At the HSE06@PBE level, α-gallium phosphate (+0.75% biaxial strain in the (0001) plane) shows a calculated smallest direct gap of 6.421 eV. Measurements on unstrained GaPO4 (P3121) find a band gap of 7.1 eV.
According to SCAN, SnSiC2 (P6_3mc) (-0.5% uniaxial strain along [0001]) has a calculated smallest direct gap of 2.415 eV.
At the DFT-LDA level, CdMgSSe (P3m1) (+0.5% biaxial strain in the (11-20) plane) shows a calculated smallest direct gap of 1.124 eV.
At the GW (G0W0 from PBE) level, rock-salt strontium selenide (+2.4% uniaxial strain along [001]) shows a calculated smallest direct gap of 4.116 eV. Experimentally, unstrained SrSe (NaCl structure, Fm-3m) has a smallest direct gap of 4.47 eV (2 K, at X).